Calculated properties

[HSE06+D3] C5H4N2O2 in P21/m, -3% uniaxial strain along [010]: cell volume per atom = 10 Å3/atom [experimental value: unstrained C5H4N2O2 (P21/m): volume = 10.17 Å³/atom (293 K, diffraction)]
[PBEsol] Na2AuGaF6 in C2/m, on the lattice of Ag2AuGaF6: bulk modulus B = 30 GPa